First-principles data

1. rhombohedral Sr2NBr (R-3m, rhombohedral): PBEsol cell length a 3.892 angstrom, unit-cell parameter c 21.83 angstrom, density ρ 4.681 g/cm³, mean distance to the closest neighbouring atom 2.764 angstrom, avg. distance from Sr to its 3 NNs 2.611 angstrom [measured: a = 3.932, c = 21.838 Å (diffraction)]
2. hexagonal NiSe (P63/mmc, hexagonal): PBEsol cell length a 3.651 angstrom, unit-cell parameter c 5.098 angstrom, density ρ 7.770 g/cm³, mean distance to the closest neighbouring atom 2.463 angstrom [measured: a = 3.624 Å (sederholmite), density 7.2 g/cm³ (hexagonal, 298 K)]
3. rhombohedral NaInO2 (R-3m, rhombohedral), -0.5% uniaxial deformation along [0001]: PBEsol cell length a 3.248 angstrom, unit-cell parameter c 16.31 angstrom, density ρ 5.679 g/cm³, mean distance to the closest neighbouring atom 2.265 angstrom, shortest In–X distance (X in the first shell) 2.210 angstrom, longest center-to-vertex distance in the In coordination polyhedron 2.210 angstrom [measured: unstrained NaInO2 (CsCl2I type, R-3m): a = 3.235, c = 16.35 Å]
4. face-centered cubic Ti, 12 GPa: PBEsol cell length a 3.937 angstrom, density ρ 5.212 g/cm³, mean distance to the closest neighbouring atom 2.784 angstrom, shortest Ti–X distance (X in the first shell) 2.784 angstrom, longest center-to-vertex distance in the Ti coordination polyhedron 2.784 angstrom, volumetric change -8.609 % [measured: Ti (fcc, Fm-3m): a = 4.02 Å (film, nanostructure, nanocrystalline, initial growth stage, ion-beam sputtered); Ti (hexagonal, P63/mmc) at ambient pressure: density 4.508 g/cm³]
5. rhombohedral ScInN2 (R3m, rhombohedral), 5 GPa: PBEsol cell length a 3.453 angstrom, unit-cell parameter c 16.68 angstrom, density ρ 5.432 g/cm³, mean distance to the closest neighbouring atom 2.082 angstrom, shortest N–X distance (X in the first shell) 2.057 angstrom, longest center-to-vertex distance in the N coordination polyhedron 2.144 angstrom
6. TaCo2Ag (P4/mmm): PBEsol cell length a 3.955 angstrom, unit-cell parameter c 3.354 angstrom, density ρ 12.87 g/cm³, mean distance to the closest neighbouring atom 2.593 angstrom
7. L12 Pt3Zn (Pm-3m): PBEsol cell length a 3.875 angstrom, density ρ 18.57 g/cm³, mean distance to the closest neighbouring atom 2.740 angstrom, avg. distance from Zn to its 12 NNs 2.740 angstrom [measured: a = 3.893 Å (L1_2, below about 800 C)]
8. lithium niobite (LiNbO2), 8 GPa: PBEsol cell length a 2.860 angstrom, unit-cell parameter c 10.14 angstrom, density ρ 6.093 g/cm³, mean distance to the closest neighbouring atom 2.068 angstrom, shortest O–X distance (X in the first shell) 2.054 angstrom, longest center-to-vertex distance in the O coordination polyhedron 2.110 angstrom [measured: LiNbO2 (P63/mmc) at ambient pressure: a = 2.921, c = 10.459 Å (diffraction)]
9. bcc Rb: PBEsol cell length a 5.565 angstrom, density ρ 1.647 g/cm³, mean distance to the closest neighbouring atom 4.820 angstrom, shortest Rb–X distance (X in the first shell) 4.820 angstrom, longest center-to-vertex distance in the Rb coordination polyhedron 4.820 angstrom [measured: a = 5.71 Å (bcc, 298 K), density 1.53 g/cm³ (cubic)]
10. tetragonal Ni2TlS2 (I4/mmm, tetragonal): PBEsol cell length a 3.718 angstrom, unit-cell parameter c 12.54 angstrom, density ρ 7.392 g/cm³, mean distance to the closest neighbouring atom 2.426 angstrom [measured: a = 3.79, c = 12.77 Å (ThCr2Si2-type tetragonal, 300 K, powder XRD)]
11. tetragonal KHF2: r²SCAN cell length a 5.608 angstrom, unit-cell parameter c 6.705 angstrom, density ρ 2.460 g/cm³, mean distance to the closest neighbouring atom 1.538 angstrom, avg. distance from K to its 8 NNs 2.729 angstrom [measured: a = 5.67, c = 6.81 Å (tetragonal), density 2.37 g/cm³]
12. trigonal ScAl2N3 (P3m1, trigonal): PBEsol cell length a 3.192 angstrom, unit-cell parameter c 7.947 angstrom, density ρ 3.337 g/cm³, mean distance to the closest neighbouring atom 1.925 angstrom, shortest N–X distance (X in the first shell) 1.894 angstrom, longest center-to-vertex distance in the N coordination polyhedron 2.126 angstrom
13. BeCu (R-3m): PBEsol cell length a 3.771 angstrom, unit-cell parameter c 4.616 angstrom, density ρ 6.359 g/cm³, mean distance to the closest neighbouring atom 2.308 angstrom, avg. distance from Be to its 8 NNs 2.309 angstrom
14. hexagonal ScAuO2 (P63/mmc, hexagonal): PBEsol cell length a 3.213 angstrom, unit-cell parameter c 12.13 angstrom, density ρ 8.392 g/cm³, mean distance to the closest neighbouring atom 2.053 angstrom
15. hexagonal AlB2 (P6/mmm, hexagonal): PBEsol cell length a 2.998 angstrom, unit-cell parameter c 3.260 angstrom, density ρ 3.181 g/cm³, mean distance to the closest neighbouring atom 1.946 angstrom [measured: a = 3.005, c = 3.257 Å (C32), density 3.19 g/cm³ (298 K)]
16. L10 AuCu, biaxially strained by +1% in the (001) plane: PBEsol cell length a 2.869 angstrom, unit-cell parameter c 3.466 angstrom, density ρ 15.16 g/cm³, mean distance to the closest neighbouring atom 2.668 angstrom, shortest Au–X distance (X in the first shell) 2.668 angstrom, longest center-to-vertex distance in the Au coordination polyhedron 2.869 angstrom [measured: unstrained AuCu (tetra-auricupride, P4/mmm): density 15.03 g/cm³; unstrained AuCu (P4/mmm): a = 2.8, c = 3.67 Å (diffraction)]
17. InP, 6 GPa: PBEsol cell length a 5.733 angstrom, density ρ 5.140 g/cm³, mean distance to the closest neighbouring atom 2.482 angstrom, shortest In–X distance (X in the first shell) 2.482 angstrom, longest center-to-vertex distance in the In coordination polyhedron 2.482 angstrom, volumetric change -7.279 % [measured: InP (F-43m) at ambient pressure: a = 5.87 Å (300 K); InP (zincblende, F-43m) at ambient pressure: density 4810 kg/m³ (298 K)]
18. cubic CaF2, 4 GPa: PBEsol cell length a 5.343 angstrom, density ρ 3.399 g/cm³, mean distance to the closest neighbouring atom 2.314 angstrom, shortest Ca–X distance (X in the first shell) 2.314 angstrom, longest center-to-vertex distance in the Ca coordination polyhedron 2.314 angstrom, volumetric change -4.098 % [measured: CaF2 (fluorite, Fm-3m) at ambient pressure: a = 5.463 Å, density 3.2 g/cm³ (colorless)]
19. rock-salt PbSe (Fm-3m), -1% biaxial strain in the (111) plane: PBEsol cell length a 6.077 angstrom, density ρ 8.473 g/cm³, mean distance to the closest neighbouring atom 3.038 angstrom, shortest Pb–X distance (X in the first shell) 3.038 angstrom, longest center-to-vertex distance in the Pb coordination polyhedron 3.038 angstrom, perpendicular strain ε⊥ along the (111) normal 1.128 % [measured: unstrained PbSe (Fm-3m): a = 6.124 Å; unstrained PbSe (NaCl type, Fm-3m): density 8.273 g/cm³ (X-ray density from lattice constant)]
20. blue gold (AuIn2): PBEsol cell length a 6.534 angstrom, density ρ 10.16 g/cm³, mean distance to the closest neighbouring atom 2.829 angstrom, shortest In–X distance (X in the first shell) 2.829 angstrom, longest center-to-vertex distance in the In coordination polyhedron 2.829 angstrom [measured: a = 6.487 Å (4.2 K), density 10.3 g/cm³]
21. trigonal SrGaSiH (P3m1, trigonal): PBEsol cell length a 4.149 angstrom, unit-cell parameter c 4.840 angstrom, density ρ 4.290 g/cm³ [measured: a = 4.188, c = 5.003 Å (diffraction)]
22. CaZn2As2 (P-3m1): PBEsol cell length a 4.125 angstrom, unit-cell parameter c 6.914 angstrom, density ρ 5.227 g/cm³, mean distance to the closest neighbouring atom 2.598 angstrom [measured: a = 4.162, c = 7.01 Å (CaAl2Si2 type, X-ray diffraction), density 5.06 g/cm³ (CaAl2Si2 type, X-ray density, X-ray diffraction)]
23. cubic perovskite CsCdCl3: r²SCAN cell length a 5.260 angstrom, density ρ 4.013 g/cm³, mean distance to the closest neighbouring atom 2.848 angstrom [measured: a = 5.2 Å (diffraction); CsCdCl3 (P63/mmc): density 3.96 g/cm³ (single crystal, measured density)]
24. wurtzite AlN (P63mc), -1% biaxial strain in the (0001) plane: PBEsol cell length a 3.084 angstrom, unit-cell parameter c 5.018 angstrom, density ρ 3.294 g/cm³, mean distance to the closest neighbouring atom 1.881 angstrom, shortest N–X distance (X in the first shell) 1.881 angstrom, longest center-to-vertex distance in the N coordination polyhedron 1.901 angstrom [measured: AlN (hexagonal, P63mc): a = 3.111, c = 4.974 Å (ceramic, after sintering at 4.95 GPa and 1700 C, X-ray diffraction); unstrained AlN (2H, P63mc): density 3.26 g/cm³]